Formula & Symmetry & System & Method & Onset of the high-absorption region (α ≥ 10/μm) [eV] & R(589 nm) [%] & Index of refraction n for 589 nm light & Extinction coefficient at 589 nm & Index of refraction n for 193 nm light & Extinction coefficient at 193 nm & experiment \\
\hline
Hf2S5SeZr & P3m1 & - & rev-vdW-DF2 & 1.634 & 43.95 & 4.086 & 1.815 & 2.117 & 2.060 & - \\
CoH6NaRb2 & P-3m1 & strained +2.4% in shear between [0001] and [1-100] & r²SCAN & 4.310 & 8.333 & 1.812 & 0.000 & 1.229 & 0.605 & - \\
chalcopyrite cadmium germanium phosphide & - & +1.6% equibiaxial strain in (110) & r²SCAN & 2.003 & 41.81 & 4.492 & 0.845 & 1.505 & 2.433 & unstrained CdGeP2 (chalcopyrite, I-42d): refractive index 3.15 (at 10600 nm) \\
Al2Ga3P4Sb & R3m & -0.75% equibiaxial strain in (11-20) & HSE06 & 3.011 & 28.46 & 3.287 & 0.019 & 1.813 & 2.973 & - \\
BeCu2GeS4 & I-4 & - & LAK & 2.277 & 27.50 & 3.200 & 0.126 & 2.302 & 1.237 & - \\
Sb2O3 & P63mc & at 12 GPa & B1WC & 2.937 & 26.00 & 3.073 & 0.150 & 2.683 & 1.757 & Sb2O3 (senarmontite) at ambient pressure: refractive index 2.087 (at 589 nm, natural mineral) \\
tetragonal BiOBr & P4/nmm & -4.5% biaxial strain in the (001) plane & evGW0@r2SCAN & 5.460 & 16.36 & 2.358 & 0.000 & 3.327 & 1.672 & BiOBr (layered BiOBr, P4/nmm): refractive index 2.2 (nanostructure, at 1550 nm, in the basal plane, spectral ellipsometry) \\
BCuSSe & Cc & -0.8% equibiaxial strain in (100) & GGA-PBEsol & 2.601 & 32.19 & 3.622 & 0.045 & 2.636 & 1.793 & - \\